Q: What does DFT (PBEsol) give for NbSiAs (space group P4/nmm)?
A: The V/N is 15.8 Å3/atom.
As measured, NbSiAs (P4/nmm) has a volume of 16.04 Å³/atom (diffraction).

Q: What does DFT (LDA) give for Nb3VO8 (space group Immm) (remark: doubtful)?
A: The V/N is 11.0 Å3/atom.

Q: What does DFT (r2SCAN) give for rock-salt ZnO (space group Fm-3m)?
A: The V/N is 9.8 Å3/atom.
Experiment gives ZnO (P63mc) a volume of 11.90 Å³/atom (293 K, diffraction).

Q: What does DFT (PBE) give for Ga4AlSb3As2 (space group Imm2)?
A: The V/N is 27.4 Å3/atom.

Task: estimate the DFT (PBEsol) result for MgIn3Pt4Zn4 (space group Pmm2).
Answer: V/N 16.5 Å3/atom

Task: estimate the EAM (force field) result for nickel trialuminide (NiAl3) (space group C2/m).
Answer: V/N 15.4 Å3/atom

Task: estimate the DFT (PBE) result for B3N2P (space group Cm).
Answer: V/N 10.2 Å3/atom

Q: What does DFT (PBEsol) give for GeBiTe2 (space group P2/m)?
A: The V/N is 29.5 Å3/atom.

Task: estimate the GFN1-xTB (tight binding) result for wurtzite germanium carbide.
Answer: V/N 12.4 Å3/atom

Q: What does DFT (PBE) give for Ga3Al2As5 (space group R3m)?
A: The V/N is 23.8 Å3/atom.

Task: estimate the DFT (PBEsol) result for GST225 (Ge2Sb2Te5) (space group Cm).
Answer: V/N 29.9 Å3/atom

Q: What does DFT (PBEsol) give for HfTiGe2Si2 (space group C2)?
A: The V/N is 15.7 Å3/atom.

Task: estimate the optB88-vdW result for WTiO4 (space group Cmmm).
Answer: V/N 11.0 Å3/atom

Q: What does DFT (PBE) give for beta-Si3N4 (space group P63/m)?
A: The V/N is 10.7 Å3/atom.
In experiments on it, the volume is 10.39 Å³/atom (200 K, diffraction).

Task: estimate the PET-OMAD-S (machine-learned potential) result for SnPbS2 (space group P4/mmm).
Answer: V/N 24.7 Å3/atom

Q: What does DFT (r2SCAN) give for Cs3SbAsI9 (space group P3m1)?
A: The V/N is 45.5 Å3/atom.

Q: What does DFT (PBE) give for MgScInC2 (space group P-4m2)?
A: The V/N is 16.4 Å3/atom.

Q: What does PET-OMat-S (machine-learned potential) give for lutetium(III) fluoride (LuF3) (space group P-3m1)?
A: The V/N is 13.8 Å3/atom.

Task: estimate the PET-MAD-S 1.6+D3(BJ) (machine-learned potential) result for ZnGaPS (space group R3m).
Answer: V/N 19.7 Å3/atom

Q: What does DFT (PBE) give for h-zirconium ruthenium phosphide?
A: The V/N is 15.4 Å3/atom.

Task: estimate the DFT (PBEsol) result for BaPbZr2O6 (space group Pmm2).
Answer: V/N 14.6 Å3/atom

Q: What does DFT (PBE) give for Nb3S2O2 (space group Pm)?
A: The V/N is 16.9 Å3/atom.

Task: estimate the PBE+D3(BJ) result for GaTeCl (space group Pnnm).
Answer: V/N 28.6 Å3/atom
In experiments on it, the volume is 28.80 Å³/atom (diffraction).

Q: What does SevenNet-l3i5 (machine-learned potential) give for Al3As2P (space group Cmc21)?
A: The V/N is 22.5 Å3/atom.